Relaxed structures from a DFT study of In on C's site in Si2CN4 (Aea2)

They can include metastable forms and reference structures, such as a clean host or a free molecule. Learned potentials proposed many of the starting structures, and made any amorphous part.

A periodic cell (C11InN48Si24, charge -1), relaxed in r2SCAN with forces of up to 0.28 eV/Å left:
84
Lattice="10.9346 0 0 5.4673 -6.963 -7.2743 5.4673 6.963 -7.2743" pbc="T T T"
In 10.928 -0.002 -14.314
C 16.402 -0.001 -14.335
N 19.42 -1.21 -11.959
N 13.392 1.211 -11.958
C 13.665 0.035 -11.914
C 19.14 -0.035 -11.912
N 13.933 -1.136 -11.825
N 18.863 1.134 -11.82
Si 7.639 -4.119 -9.679
Si 13.16 -4.138 -9.703
Si 10.422 -2.85 -9.734
Si 15.845 -2.795 -9.721
Si 11.448 2.846 -9.734
Si 16.958 2.8 -9.719
Si 8.712 4.139 -9.704
Si 14.228 4.12 -9.679
C 10.936 -0.002 -9.561
N 10.745 -1.195 -9.541
N 16.088 -1.153 -9.493
C 16.402 0.004 -9.509
N 11.126 1.19 -9.538
N 16.714 1.161 -9.472
N 8.918 -3.21 -8.961
N 12.952 3.207 -8.961
N 11.646 -3.779 -8.948
N 17.099 -3.652 -8.941
N 14.358 -3.175 -8.945
N 7.511 3.183 -8.945
N 15.703 3.66 -8.941
N 10.224 3.775 -8.948
Si 11.492 -4.141 -7.276
Si 8.741 -2.828 -7.293
Si 14.159 -2.735 -7.283
Si 7.71 2.735 -7.285
Si 13.13 2.826 -7.292
Si 10.378 4.138 -7.277
Si 5.863 -3.905 -7.233
N 13.402 -1.213 -7.192
N 8.461 1.21 -7.202
Si 16.005 3.91 -7.232
C 8.42 0.007 -7.144
C 13.448 -0.009 -7.14
N 11.118 -5.773 -7.028
N 8.416 -1.193 -7.037
N 13.456 1.192 -7.038
N 10.75 5.772 -7.038
N 15.868 -5.176 -6.762
N 6.001 5.182 -6.764
N 13.01 -3.802 -6.525
N 7.471 -3.707 -6.541
N 10.248 -3.202 -6.528
N 15.724 -2.654 -6.545
N 6.147 2.66 -6.544
N 11.623 3.201 -6.527
N 14.398 3.707 -6.541
N 8.861 3.798 -6.526
Si 13.14 -4.184 -4.862
Si 7.623 -4.093 -4.88
Si 10.4 -2.829 -4.855
Si 11.47 2.829 -4.854
Si 14.248 4.093 -4.88
Si 8.729 4.183 -4.863
Si 4.885 -2.708 -4.83
Si 6.052 2.706 -4.83
N 10.762 -1.193 -4.603
C 10.935 0 -4.63
N 11.108 1.194 -4.597
C 5.47 -0.001 -4.28
N 5.129 -1.153 -4.221
N 5.812 1.15 -4.22
N 11.623 -3.788 -4.116
N 6.134 -3.691 -4.118
N 3.403 -3.218 -4.101
N 8.883 -3.179 -4.098
N 7.533 3.216 -4.1
N 12.987 3.182 -4.097
N 4.801 3.686 -4.118
N 10.246 3.788 -4.118
N 2.867 -1.183 -2.213
C 2.653 0.001 -2.188
C 8.281 0.001 -2.188
N 8.079 1.187 -2.213
N 8.513 -1.185 -2.093
N 2.406 1.183 -2.092

A periodic cell (C11InN48Si24, charge +1), relaxed in r2SCAN with forces of up to 0.28 eV/Å left:
84
Lattice="10.9346 0 0 5.4673 -6.963 -7.2743 5.4673 6.963 -7.2743" pbc="T T T"
C 16.357 0.07 -14.301
N 13.767 -1.086 -12.093
N 19.456 -1.125 -12.079
C 19.211 0.052 -11.971
C 13.712 0.107 -11.842
N 18.968 1.225 -11.811
N 13.614 1.291 -11.672
Si 7.667 -4.057 -9.747
Si 13.122 -4.129 -9.687
Si 10.389 -2.795 -9.705
Si 15.875 -2.845 -9.673
Si 11.39 2.841 -9.71
Si 16.923 2.782 -9.73
Si 8.687 4.218 -9.706
Si 14.127 4.17 -9.7
N 10.775 -1.159 -9.546
C 10.857 0.043 -9.496
N 16.23 -1.21 -9.418
C 16.434 -0.025 -9.427
N 10.935 1.245 -9.39
N 16.639 1.165 -9.369
N 17.102 -3.827 -8.96
N 7.484 3.222 -8.963
N 12.912 3.175 -8.966
N 15.646 3.7 -8.996
N 10.207 3.881 -8.969
N 11.61 -3.746 -8.942
N 14.357 -3.204 -8.944
N 8.881 -3.144 -8.94
Si 6.029 -4.316 -7.263
Si 11.437 -4.079 -7.262
Si 14.227 -2.871 -7.267
Si 8.712 -2.794 -7.263
Si 13.006 2.736 -7.306
Si 7.739 2.82 -7.319
Si 15.702 3.915 -7.342
Si 10.382 4.219 -7.29
C 13.618 -0.064 -7.055
N 13.306 1.104 -7.065
In 6.938 6.439 -7.12
N 5.756 -5.928 -6.953
N 10.987 -5.694 -6.998
N 8.316 -1.16 -7.044
N 13.935 -1.223 -6.99
C 8.185 0.029 -7.043
N 8.045 1.23 -6.973
N 10.759 5.832 -6.993
N 7.535 -3.778 -6.509
N 12.961 -3.78 -6.523
N 15.718 -3.29 -6.531
N 10.245 -3.078 -6.517
N 6.2 3.219 -6.496
N 11.536 3.191 -6.544
N 14.263 3.652 -6.543
N 8.847 3.876 -6.545
N 5.91 4.783 -6.488
Si 4.918 -2.845 -4.885
Si 11.42 2.886 -4.855
Si 14.196 4.171 -4.891
Si 7.656 -4.082 -4.832
Si 13.115 -4.122 -4.849
Si 10.385 -2.743 -4.833
Si 5.992 2.806 -4.776
Si 8.706 4.21 -4.849
N 5.321 -1.21 -4.657
C 5.503 -0.025 -4.703
N 5.69 1.169 -4.714
C 10.948 0.062 -4.567
N 10.813 -1.137 -4.517
N 11.1 1.258 -4.545
N 6.123 -3.782 -4.098
N 11.584 -3.776 -4.112
N 3.375 -3.09 -4.107
N 8.841 -3.052 -4.108
N 7.492 3.257 -4.081
N 12.92 3.325 -4.119
N 4.721 3.709 -4.08
N 10.207 3.852 -4.1
N 2.72 1.251 -2.463
C 2.766 0.072 -2.298
N 7.952 1.179 -2.239
C 8.186 0.003 -2.141
N 8.411 -1.179 -1.991
N 2.739 -1.121 -1.953

A periodic cell (C11InN48Si24, charge +3), relaxed in r2SCAN with forces of up to 0.19 eV/Å left:
84
Lattice="10.9346 0 0 5.4673 -6.963 -7.2743 5.4673 6.963 -7.2743" pbc="T T T"
C 16.174 0.115 -14.322
N 13.75 -1.151 -12.058
N 19.425 -1.081 -12.036
C 19.183 0.096 -11.95
N 18.955 1.275 -11.827
C 13.694 0.017 -11.689
N 13.605 1.193 -11.468
Si 7.629 -4.132 -9.806
Si 13.128 -4.111 -9.664
Si 10.357 -2.813 -9.685
Si 15.858 -2.782 -9.703
Si 11.383 2.817 -9.659
Si 16.898 2.809 -9.742
Si 8.668 4.169 -9.709
Si 14.127 4.2 -9.698
C 16.42 0.004 -9.46
N 10.592 -1.167 -9.393
N 16.346 -1.2 -9.42
C 10.777 0.027 -9.388
N 16.493 1.207 -9.437
N 10.94 1.224 -9.319
N 17.045 -3.857 -8.997
N 14.339 -3.103 -8.953
N 7.495 3.128 -8.97
N 12.924 3.188 -8.97
N 15.663 3.782 -9.002
N 10.2 3.894 -8.965
N 11.605 -3.747 -8.94
N 8.856 -3.302 -8.935
Si 15.768 4.035 -7.352
Si 5.998 -4.214 -7.338
Si 11.488 -4.073 -7.265
Si 8.731 -2.926 -7.28
Si 14.227 -2.764 -7.272
Si 7.703 2.675 -7.329
Si 13.052 2.835 -7.296
Si 10.305 4.248 -7.294
N 10.109 5.986 -7.059
N 11.173 -5.754 -6.983
N 6.987 -5.549 -6.959
N 14.041 -1.113 -6.956
C 8.005 -0.182 -7.017
C 13.674 0.041 -6.998
N 7.894 1.027 -7.041
N 13.316 1.197 -6.983
In 7.639 6.262 -7.013
N 8.083 -1.393 -6.942
N 11.584 3.394 -6.554
N 14.316 3.772 -6.557
N 6.058 4.903 -6.599
N 7.583 -4.108 -6.459
N 12.981 -3.699 -6.525
N 15.724 -3.331 -6.525
N 10.234 -3.161 -6.514
N 6.215 3.277 -6.501
N 8.825 3.728 -6.532
Si 13.113 -4.073 -4.85
Si 4.941 -2.843 -4.855
Si 11.421 2.935 -4.898
Si 14.196 4.228 -4.888
Si 10.368 -2.724 -4.843
C 5.495 -0.022 -4.756
N 5.592 1.184 -4.795
Si 5.959 2.815 -4.786
Si 8.689 4.109 -4.838
Si 7.659 -4.198 -4.68
N 5.405 -1.222 -4.696
C 10.884 0.105 -4.699
N 11.061 1.298 -4.724
N 10.707 -1.089 -4.622
N 6.101 -3.847 -4.074
N 11.59 -3.71 -4.113
N 3.391 -3.071 -4.11
N 8.826 -3.086 -4.111
N 7.474 3.194 -4.07
N 12.916 3.345 -4.145
N 4.729 3.77 -4.082
N 10.198 3.855 -4.105
N 2.585 1.162 -2.645
C 2.644 0 -2.417
C 8.193 0.039 -2.113
N 8.051 1.235 -2.126
N 2.65 -1.171 -1.988
N 8.345 -1.158 -2.018

A periodic cell (C11InN48Si24, atomic moments summing to 0.7 μB), relaxed in r2SCAN with forces of up to 0.28 eV/Å left:
84
Lattice="10.9346 0 0 5.4673 -6.963 -7.2743 5.4673 6.963 -7.2743" pbc="T T T"
C 16.401 0 -14.307
In 10.932 0.002 -13.546
N 13.109 1.062 -12.05
N 19.695 -1.061 -12.043
C 13.619 -0.045 -11.934
C 19.187 0.046 -11.93
N 14.018 -1.169 -11.816
N 18.787 1.171 -11.813
Si 13.171 -4.155 -9.697
Si 7.677 -4.099 -9.709
Si 10.441 -2.84 -9.714
Si 15.869 -2.818 -9.726
Si 11.429 2.837 -9.714
Si 16.933 2.821 -9.724
Si 14.192 4.1 -9.708
Si 8.699 4.155 -9.697
C 16.402 0.002 -9.553
N 10.83 -1.204 -9.498
N 16.233 -1.187 -9.537
C 10.936 -0.001 -9.511
N 11.041 1.201 -9.493
N 16.57 1.191 -9.525
N 17.107 -3.722 -8.958
N 8.92 -3.171 -8.962
N 14.366 -3.159 -8.953
N 7.502 3.164 -8.952
N 12.95 3.17 -8.962
N 15.696 3.725 -8.956
N 10.221 3.803 -8.951
N 11.648 -3.805 -8.95
Si 11.481 -4.145 -7.275
Si 5.892 -3.965 -7.267
Si 8.718 -2.844 -7.287
Si 14.162 -2.733 -7.291
Si 7.705 2.733 -7.292
Si 13.152 2.845 -7.286
Si 15.979 3.968 -7.265
Si 10.388 4.143 -7.276
N 8.34 1.168 -7.159
N 13.53 -1.168 -7.146
C 8.316 -0.035 -7.096
C 13.556 0.035 -7.091
N 11.103 -5.769 -6.993
N 8.308 -1.236 -6.982
N 13.563 1.236 -6.984
N 10.764 5.77 -7.002
N 15.818 -5.253 -6.884
N 6.05 5.256 -6.878
N 7.476 -3.801 -6.552
N 14.393 3.803 -6.55
N 12.999 -3.779 -6.53
N 10.237 -3.19 -6.539
N 15.729 -2.78 -6.538
N 6.139 2.775 -6.538
N 11.633 3.191 -6.538
N 8.87 3.776 -6.53
Si 7.596 -4.175 -4.883
Si 13.108 -4.122 -4.859
Si 10.359 -2.817 -4.865
Si 11.509 2.816 -4.865
Si 8.76 4.122 -4.861
Si 14.273 4.176 -4.881
Si 4.9 -2.734 -4.819
Si 6.035 2.732 -4.819
N 10.575 -1.154 -4.603
C 10.935 0 -4.626
N 11.295 1.154 -4.6
N 5.21 -1.172 -4.29
C 5.47 -0.001 -4.34
N 5.731 1.17 -4.282
N 6.115 -3.752 -4.116
N 11.613 -3.72 -4.11
N 8.877 -3.307 -4.105
N 3.403 -3.202 -4.099
N 7.531 3.204 -4.099
N 12.992 3.308 -4.106
N 4.819 3.748 -4.117
N 10.254 3.719 -4.111
N 2.832 -1.18 -2.201
N 8.382 -1.217 -2.231
C 2.69 0.017 -2.241
C 8.247 -0.016 -2.24
N 2.547 1.217 -2.234
N 8.111 1.182 -2.202

A periodic cell (C11InN48Si24, charge +2, atomic moments summing to 0.6 μB), relaxed in r2SCAN with forces of up to 0.22 eV/Å left:
84
Lattice="10.9346 0 0 5.4673 -6.963 -7.2743 5.4673 6.963 -7.2743" pbc="T T T"
C 16.283 0.107 -14.32
N 13.727 -1.069 -12.164
N 19.458 -1.114 -12.049
C 19.192 0.061 -11.967
C 13.715 0.115 -11.823
N 18.939 1.235 -11.843
N 13.662 1.294 -11.639
Si 7.644 -4.091 -9.767
Si 13.133 -4.105 -9.675
Si 10.37 -2.817 -9.701
Si 15.876 -2.814 -9.672
Si 11.385 2.814 -9.694
Si 16.895 2.796 -9.739
Si 8.673 4.18 -9.711
Si 14.11 4.194 -9.691
N 10.71 -1.176 -9.513
C 10.825 0.023 -9.464
N 16.36 -1.219 -9.397
C 16.447 -0.017 -9.428
N 10.93 1.224 -9.357
N 16.541 1.188 -9.395
N 17.067 -3.875 -8.969
N 7.471 3.18 -8.963
N 12.909 3.169 -8.967
N 15.638 3.742 -8.996
N 10.195 3.871 -8.974
N 11.609 -3.752 -8.942
N 8.863 -3.209 -8.937
N 14.346 -3.125 -8.946
Si 6.073 -4.292 -7.28
Si 11.473 -4.063 -7.259
Si 8.726 -2.825 -7.267
Si 14.248 -2.816 -7.259
Si 7.7 2.763 -7.321
Si 12.994 2.769 -7.299
Si 15.695 3.923 -7.339
Si 10.323 4.251 -7.306
N 10.355 5.939 -7.07
In 7.347 6.188 -7.058
N 11.171 -5.717 -6.964
N 8.318 -1.202 -7.048
N 14.043 -1.155 -6.957
C 8.161 -0.017 -7.038
C 13.642 -0.016 -7.01
N 13.249 1.13 -7.007
N 7.991 1.18 -6.961
N 6.281 -5.967 -6.949
N 8.794 3.851 -6.551
N 7.538 -3.788 -6.48
N 12.975 -3.709 -6.518
N 15.723 -3.371 -6.531
N 10.244 -3.114 -6.514
N 6.168 3.191 -6.494
N 11.532 3.308 -6.544
N 14.255 3.682 -6.538
N 5.929 4.779 -6.512
Si 13.106 -4.103 -4.853
Si 4.928 -2.871 -4.884
Si 11.394 2.929 -4.868
Si 14.184 4.183 -4.88
Si 7.668 -4.072 -4.794
Si 10.383 -2.716 -4.839
Si 5.974 2.784 -4.766
Si 8.683 4.197 -4.843
N 5.383 -1.246 -4.724
C 5.534 -0.053 -4.723
N 5.695 1.145 -4.687
N 10.804 -1.1 -4.582
C 10.911 0.103 -4.63
N 11.029 1.304 -4.614
N 6.119 -3.822 -4.09
N 11.58 -3.742 -4.112
N 3.382 -3.097 -4.107
N 8.839 -3.026 -4.1
N 7.477 3.257 -4.073
N 12.897 3.332 -4.123
N 4.708 3.701 -4.079
N 10.188 3.893 -4.098
N 2.669 1.206 -2.527
C 2.711 0.037 -2.336
N 8.058 1.228 -2.191
C 8.187 0.032 -2.123
N 8.324 -1.165 -1.983
N 2.691 -1.152 -1.949

A periodic cell (C11InN48Si24, charge -3), relaxed in r2SCAN with forces of up to 0.42 eV/Å left:
84
Lattice="10.9346 0 0 5.4673 -6.963 -7.2743 5.4673 6.963 -7.2743" pbc="T T T"
C 16.382 0.008 -14.394
In 11.006 -0.09 -12.537
N 19.204 -1.205 -12.09
N 14.121 -0.992 -12.003
C 19.005 -0.021 -11.956
C 13.858 0.181 -11.896
N 18.829 1.166 -11.797
N 13.604 1.353 -11.743
C 10.934 0.002 -10.182
Si 13.082 -4.04 -9.767
Si 11.452 2.76 -9.772
Si 7.642 -4.144 -9.683
Si 15.883 -2.845 -9.67
Si 10.348 -2.722 -9.717
Si 16.911 2.84 -9.705
Si 8.726 4.125 -9.732
N 11.141 1.157 -9.595
Si 14.211 4.224 -9.646
N 10.685 -1.11 -9.531
C 16.375 0.003 -9.5
N 16.438 1.21 -9.538
N 16.305 -1.202 -9.426
N 11.599 -3.713 -8.955
N 14.336 -3.148 -8.965
N 7.527 3.115 -9.008
N 12.97 3.218 -8.975
N 10.233 3.758 -8.985
N 17.056 -3.857 -8.923
N 8.841 -3.152 -8.929
N 15.749 3.859 -8.911
Si 11.462 -4.118 -7.302
Si 8.705 -2.819 -7.265
Si 14.209 -2.826 -7.278
Si 7.718 2.683 -7.336
Si 13.079 2.792 -7.318
Si 10.361 4.136 -7.326
Si 5.928 -4.329 -7.19
N 8.524 1.189 -7.234
Si 15.988 3.922 -7.167
N 11.088 -5.762 -7.067
C 8.437 -0.008 -7.106
C 13.526 -0.042 -7.083
N 13.347 1.147 -7.065
N 10.744 5.779 -7.118
N 13.69 -1.233 -7.029
N 5.524 -5.871 -6.881
N 8.365 -1.196 -6.904
N 6.137 2.579 -6.724
N 15.737 -3.062 -6.559
N 14.351 3.643 -6.551
N 8.842 3.806 -6.558
N 7.502 -3.762 -6.521
N 12.988 -3.824 -6.54
N 10.241 -3.181 -6.52
N 11.588 3.219 -6.535
N 5.773 4.881 -5.996
Si 5.989 3.161 -5.021
Si 13.133 -4.14 -4.857
Si 10.412 -2.776 -4.859
Si 4.939 -2.654 -4.892
Si 11.42 2.87 -4.858
Si 14.173 4.091 -4.892
Si 8.74 4.279 -4.903
Si 7.666 -4.005 -4.848
N 10.87 -1.16 -4.651
C 10.942 0.043 -4.659
N 5.162 -1.015 -4.588
C 5.487 0.178 -4.561
N 11.021 1.242 -4.608
N 5.799 1.333 -4.465
N 11.618 -3.746 -4.105
N 6.17 -3.609 -4.122
N 3.428 -3.169 -4.138
N 8.901 -3.041 -4.075
N 12.911 3.214 -4.088
N 7.466 3.45 -4.124
N 10.214 3.827 -4.099
N 4.627 3.642 -4.024
N 2.631 1.183 -2.274
N 8.025 1.274 -2.344
N 2.831 -1.222 -2.157
C 2.724 -0.018 -2.234
C 8.211 0.09 -2.23
N 8.388 -1.1 -2.081

A periodic cell (C11InN48Si24, charge -2, atomic moments summing to 0.6 μB), relaxed in r2SCAN with forces of up to 0.32 eV/Å left:
84
Lattice="10.9346 0 0 5.4673 -6.963 -7.2743 5.4673 6.963 -7.2743" pbc="T T T"
C 16.36 0.016 -14.359
In 11.025 -0.127 -12.941
N 19.233 -1.193 -12.102
N 14.061 -1.015 -11.984
C 19.032 -0.009 -11.96
C 13.82 0.16 -11.873
N 18.835 1.172 -11.789
N 13.608 1.34 -11.705
Si 13.103 -4.062 -9.764
Si 7.634 -4.123 -9.713
Si 10.346 -2.818 -9.684
Si 15.869 -2.801 -9.699
Si 16.929 2.849 -9.724
Si 11.464 2.865 -9.736
Si 8.716 4.158 -9.735
Si 14.223 4.231 -9.651
N 16.449 1.235 -9.567
C 10.905 0.032 -9.51
C 16.349 0.035 -9.517
N 11.133 1.22 -9.485
N 10.676 -1.155 -9.432
N 16.233 -1.163 -9.427
N 17.081 -3.752 -8.959
N 14.341 -3.149 -8.967
N 7.539 3.128 -9.015
N 12.976 3.229 -8.966
N 10.229 3.8 -8.974
N 11.614 -3.73 -8.941
N 8.846 -3.172 -8.917
N 15.75 3.838 -8.928
Si 7.724 2.658 -7.353
N 5.522 -5.857 -7.263
Si 5.935 -4.284 -7.275
Si 11.464 -4.125 -7.279
Si 14.213 -2.837 -7.279
N 8.563 1.17 -7.291
Si 13.084 2.79 -7.306
Si 10.353 4.152 -7.303
Si 8.694 -2.836 -7.248
Si 15.996 3.826 -7.2
C 13.534 -0.05 -7.085
C 8.436 -0.022 -7.13
N 13.302 1.132 -7.113
N 10.722 5.787 -7.07
N 11.06 -5.753 -7.044
N 13.724 -1.236 -7.007
N 8.345 -1.208 -6.922
N 6.147 2.494 -6.731
N 8.837 3.782 -6.56
N 7.493 -3.787 -6.51
N 12.991 -3.824 -6.534
N 10.242 -3.166 -6.52
N 15.736 -3.1 -6.548
N 11.591 3.222 -6.542
N 14.369 3.611 -6.543
N 5.84 4.789 -6.076
Si 6.003 3.12 -5.023
Si 13.138 -4.134 -4.85
Si 10.409 -2.755 -4.858
Si 4.939 -2.664 -4.89
Si 11.424 2.886 -4.859
Si 14.191 4.109 -4.898
Si 8.722 4.264 -4.908
Si 7.67 -4.034 -4.832
N 10.848 -1.138 -4.654
C 10.936 0.064 -4.651
N 5.198 -1.031 -4.592
C 5.483 0.17 -4.552
N 11.029 1.263 -4.6
N 5.758 1.335 -4.441
N 6.156 -3.651 -4.105
N 11.624 -3.72 -4.116
N 3.43 -3.154 -4.136
N 8.894 -3.043 -4.079
N 12.927 3.235 -4.112
N 7.475 3.406 -4.123
N 10.215 3.853 -4.121
N 4.659 3.704 -4.018
N 2.61 1.207 -2.292
N 8.021 1.26 -2.324
N 2.833 -1.193 -2.158
C 2.712 0.009 -2.244
C 8.214 0.078 -2.208
N 8.385 -1.111 -2.057

A periodic cell (C11InN48Si24, charge -5), relaxed in r2SCAN with forces of up to 0.29 eV/Å left:
84
Lattice="10.9346 0 0 5.4673 -6.963 -7.2743 5.4673 6.963 -7.2743" pbc="T T T"
C 16.397 0.016 -14.42
In 11.323 -0.076 -12.5
N 19.165 -1.225 -12.09
C 13.474 0.122 -12.056
C 19.035 -0.031 -11.974
N 14.319 -0.903 -11.934
N 18.847 1.156 -11.826
N 13.892 1.362 -11.778
C 10.842 0.02 -10.19
Si 13.073 -4.022 -9.789
Si 11.441 2.745 -9.787
Si 7.632 -4.141 -9.686
Si 15.869 -2.852 -9.684
Si 10.332 -2.705 -9.711
Si 16.91 2.815 -9.696
Si 8.728 4.114 -9.736
Si 14.2 4.226 -9.654
N 10.631 -1.098 -9.497
C 16.395 -0.021 -9.484
N 11.087 1.16 -9.548
N 16.505 1.181 -9.484
N 16.32 -1.224 -9.392
N 11.593 -3.703 -8.957
N 14.328 -3.157 -8.961
N 7.526 3.12 -8.999
N 12.953 3.231 -8.973
N 10.23 3.766 -8.988
N 17.045 -3.869 -8.94
N 8.831 -3.167 -8.918
N 15.74 3.84 -8.91
Si 11.455 -4.108 -7.305
Si 8.681 -2.838 -7.251
Si 14.207 -2.826 -7.279
Si 7.725 2.7 -7.317
Si 13.053 2.793 -7.325
Si 10.346 4.149 -7.326
Si 5.91 -4.315 -7.189
N 8.52 1.194 -7.213
Si 15.971 3.897 -7.162
N 10.791 5.785 -7.194
N 11.105 -5.755 -7.09
C 8.437 -0.005 -7.102
C 13.502 -0.042 -7.096
N 13.306 1.144 -7.069
N 13.681 -1.23 -7.045
N 5.392 -5.81 -6.856
N 8.37 -1.195 -6.914
N 6.139 2.566 -6.722
N 15.731 -3.021 -6.555
N 14.334 3.62 -6.552
N 8.835 3.834 -6.56
N 7.479 -3.764 -6.513
N 12.979 -3.812 -6.533
N 10.231 -3.184 -6.516
N 11.575 3.23 -6.532
N 5.721 4.865 -5.984
Si 6.001 3.224 -5.033
Si 13.134 -4.154 -4.856
Si 4.962 -2.667 -4.879
Si 11.405 2.871 -4.856
Si 14.182 4.09 -4.893
Si 8.739 4.426 -4.888
Si 7.724 -4.123 -4.832
Si 10.399 -2.799 -4.848
N 10.914 -1.184 -4.661
C 10.972 0.02 -4.675
N 5.149 -1.021 -4.556
N 11.052 1.221 -4.632
C 5.496 0.17 -4.542
N 5.822 1.321 -4.459
N 11.618 -3.762 -4.094
N 6.185 -3.631 -4.13
N 3.428 -3.178 -4.141
N 8.886 -2.979 -4.076
N 12.909 3.204 -4.095
N 7.469 3.477 -4.133
N 10.196 3.787 -4.092
N 4.623 3.62 -4.011
N 8.016 1.28 -2.358
N 2.622 1.178 -2.278
N 2.823 -1.226 -2.176
C 2.718 -0.022 -2.243
C 8.214 0.099 -2.217
N 8.405 -1.088 -2.044

A periodic cell (C11InN48Si24, charge -4, atomic moments summing to 0.6 μB), relaxed in r2SCAN with forces of up to 0.25 eV/Å left:
84
Lattice="10.9346 0 0 5.4673 -6.963 -7.2743 5.4673 6.963 -7.2743" pbc="T T T"
C 16.384 0.013 -14.402
In 11.248 -0.108 -12.536
N 19.203 -1.218 -12.079
C 19.04 -0.028 -11.964
C 13.517 0.13 -12.003
N 14.223 -0.947 -11.947
N 18.86 1.16 -11.813
N 13.808 1.368 -11.767
C 10.919 0.007 -10.157
Si 13.078 -4.034 -9.774
Si 11.447 2.753 -9.783
Si 7.632 -4.135 -9.69
Si 15.87 -2.845 -9.682
Si 10.342 -2.727 -9.715
Si 16.913 2.826 -9.702
Si 8.727 4.126 -9.736
Si 14.201 4.23 -9.654
N 11.125 1.155 -9.564
N 10.665 -1.115 -9.532
C 16.382 -0.008 -9.492
N 16.483 1.195 -9.508
N 16.3 -1.211 -9.406
N 14.332 -3.158 -8.957
N 7.529 3.125 -9.008
N 12.955 3.228 -8.977
N 10.232 3.759 -8.989
N 17.05 -3.852 -8.931
N 11.595 -3.713 -8.948
N 8.834 -3.157 -8.923
N 15.737 3.842 -8.918
Si 11.453 -4.114 -7.294
Si 8.695 -2.817 -7.257
Si 14.203 -2.825 -7.276
Si 7.721 2.698 -7.332
Si 13.058 2.795 -7.323
Si 10.349 4.146 -7.327
Si 5.929 -4.314 -7.191
N 8.533 1.204 -7.225
Si 15.972 3.9 -7.172
N 10.766 5.783 -7.162
N 11.092 -5.757 -7.069
C 8.441 0.006 -7.106
C 13.51 -0.039 -7.091
N 13.308 1.146 -7.074
N 13.693 -1.227 -7.036
N 5.481 -5.837 -6.878
N 8.368 -1.184 -6.915
N 6.139 2.572 -6.724
N 15.727 -3.055 -6.555
N 14.335 3.626 -6.554
N 8.835 3.826 -6.558
N 12.979 -3.813 -6.531
N 7.493 -3.749 -6.516
N 10.234 -3.176 -6.513
N 11.575 3.225 -6.534
N 5.749 4.852 -5.995
Si 5.991 3.179 -5.018
Si 13.134 -4.15 -4.852
Si 4.947 -2.664 -4.887
Si 11.405 2.876 -4.856
Si 14.181 4.086 -4.895
Si 8.719 4.365 -4.892
Si 7.694 -4.085 -4.837
Si 10.401 -2.781 -4.847
N 10.906 -1.171 -4.654
C 10.964 0.034 -4.666
N 5.161 -1.022 -4.577
C 5.499 0.169 -4.557
N 11.039 1.234 -4.623
N 5.822 1.322 -4.469
N 11.615 -3.756 -4.103
N 6.171 -3.627 -4.128
N 3.423 -3.164 -4.141
N 8.882 -3.003 -4.08
N 12.904 3.219 -4.095
N 7.465 3.448 -4.125
N 10.196 3.809 -4.099
N 4.615 3.615 -4.01
N 2.627 1.189 -2.278
N 8.01 1.272 -2.348
N 2.836 -1.214 -2.169
C 2.725 -0.011 -2.241
C 8.208 0.092 -2.209
N 8.395 -1.095 -2.038

A periodic cell (C11InN48Si24, charge +2, atomic moments summing to 0.7 μB), relaxed in r2SCAN with forces of up to 0.17 eV/Å left:
84
Lattice="10.9346 0 0 5.4673 -6.963 -7.2743 5.4673 6.963 -7.2743" pbc="T T T"
C 16.244 0.099 -14.306
N 13.621 -1.184 -12.12
C 19.142 0.116 -11.855
N 18.958 1.304 -11.904
N 19.331 -1.071 -11.75
C 13.587 0.002 -11.756
N 13.509 1.173 -11.556
Si 7.622 -4.141 -9.758
Si 13.097 -4.108 -9.651
Si 10.329 -2.797 -9.655
Si 16.86 2.846 -9.679
Si 8.698 4.114 -9.691
Si 14.165 4.218 -9.679
Si 15.874 -2.835 -9.642
Si 11.453 2.815 -9.633
N 16.364 -1.221 -9.394
C 16.404 -0.006 -9.433
N 16.442 1.207 -9.431
N 10.634 -1.165 -9.348
C 10.846 0.023 -9.35
N 11.053 1.213 -9.292
N 17.027 -3.989 -8.942
N 11.572 -3.747 -8.924
N 8.816 -3.251 -8.912
N 14.319 -3.097 -8.939
N 7.482 3.138 -8.938
N 12.98 3.208 -8.924
N 10.226 3.845 -8.937
N 15.711 3.93 -8.937
Si 5.951 -4.508 -7.262
Si 14.226 -2.767 -7.25
Si 7.571 2.738 -7.264
Si 10.359 4.204 -7.274
Si 15.885 4.45 -7.283
Si 11.443 -4.046 -7.247
Si 8.607 -2.914 -7.235
Si 13.182 2.919 -7.241
N 5.621 6.114 -7.159
N 6.16 -6.502 -7.128
In 7.805 5.995 -7.055
N 11.19 -5.75 -6.981
N 8.133 -1.297 -6.957
N 14.077 -1.086 -6.967
C 8.013 -0.095 -6.982
C 13.801 0.098 -6.962
N 7.881 1.115 -6.952
N 10.226 5.946 -7.03
N 13.541 1.285 -6.904
N 7.476 -4.044 -6.488
N 12.922 -3.625 -6.498
N 15.684 -3.433 -6.509
N 10.154 -3.19 -6.5
N 6.118 3.346 -6.509
N 11.627 3.354 -6.52
N 8.803 3.795 -6.536
N 14.353 4.013 -6.528
Si 4.945 -2.862 -4.871
Si 5.912 2.844 -4.853
Si 11.434 2.905 -4.865
Si 7.635 -4.162 -4.765
Si 13.089 -4.042 -4.837
Si 10.345 -2.755 -4.838
N 5.381 -1.223 -4.753
C 5.462 -0.014 -4.75
Si 8.671 4.089 -4.801
Si 14.18 4.279 -4.828
C 10.879 0.079 -4.692
N 5.541 1.195 -4.709
N 11.069 1.272 -4.69
N 10.691 -1.112 -4.647
N 11.574 -3.71 -4.074
N 3.396 -3.083 -4.091
N 8.837 -3.14 -4.082
N 7.447 3.165 -4.068
N 12.927 3.304 -4.113
N 4.729 3.82 -4.062
N 10.194 3.836 -4.076
N 6.114 -3.829 -4.047
N 2.637 1.153 -2.531
C 2.703 -0.015 -2.342
N 8.256 -1.142 -2.142
C 8.159 0.059 -2.135
N 8.052 1.259 -2.055
N 2.739 -1.204 -1.965
